Simulation summary

According to MACE-MPA-0 (machine-learned potential), InScO3 (P3m1) has a volume per atom of 12.2 Å^3/atom.

According to RPBE, LaB2C2 (P4/mbm) has a mean density of states in a window of roughly ±0.2 eV centred on EF of 0.192 states/eV per atom.

According to GGA-PBEsol, a two-dimensional (2D) nanosheet of nickel(II) metavanadate (in-plane strain: +1.5%, biaxial) has a direction-averaged hole mass mh (harmonic mean) of 2.349 m0, a max. atomic spin moment ms of 1.460 Bohr magnetons, an elastic strain energy of 1.324 meV per atom and a mean normal membrane stress (tension positive) of 1.100 N/m.

At the GGA-PBEsol level, SrBaRu2O6 (Fm-3m) (remark: doubtful) shows a max. atomic spin moment ms of 1.121 Bohr magnetons.

According to WC, SrEuTi2O6 (Fm-3m) has a magnetic moment of 0.68 μB/atom.

According to optB88-vdW, Ga3ScO6 (Cm) (at 4 GPa) has a theoretical VBM–CBM gap of 2.66 eV.

At the MACE-MPA-0 (machine-learned potential) level, HfSiC2 (P3m1) shows a volume per atom of 13.1 Å^3/atom.

According to rigid-ion Morse (force field), Mg2TiSiO6 (R3) has a Voigt–Reuss–Hill shear modulus of 79.05 GPa, a Hill-averaged Young's modulus of 206.4 GPa, an elastic stiffness c11 of 347.4 GPa, an elastic stiffness c12 of 148.1 GPa, an elastic stiffness c13 of 80.38 GPa and an elastic stiffness c33 of 299.0 GPa.

At the GGA-PBEsol level, MnP-type nickel monosilicide (Pnma) (uniaxially strained by +0.5% along [010]) shows a lattice parameter a of 5.128 Å, a lattice parameter b of 3.332 Å, a cell length c of 5.538 Å, a ρ of 6.092 g cm⁻³, a ⟨dNN⟩ of 2.266 Å and a minimum distance from Ni to its nearest neighbors of 2.266 Å. In experiments on NiSi (orthorhombic Pnma), a = 5.186, b = 3.331 Å (Pnma setting, powder XRD, on the paper's own axes). In experiments on unstrained NiSi (B31 (MnP type), Pnma), the density is 5.86 g/cm³.

According to PET-OMat-S (machine-learned potential), Sn2ZrSiGe4 (Pm) has a volume per atom of 28.1 Å^3/atom.

According to PBE+U, SrVBO4 (Ccc2) has a volume per atom of 15.8 Å^3/atom.

At the optB88-vdW level, GeSi2O6 (C222) (+2% (100) biaxial strain) shows a CBM effective mass of 0.54 m0.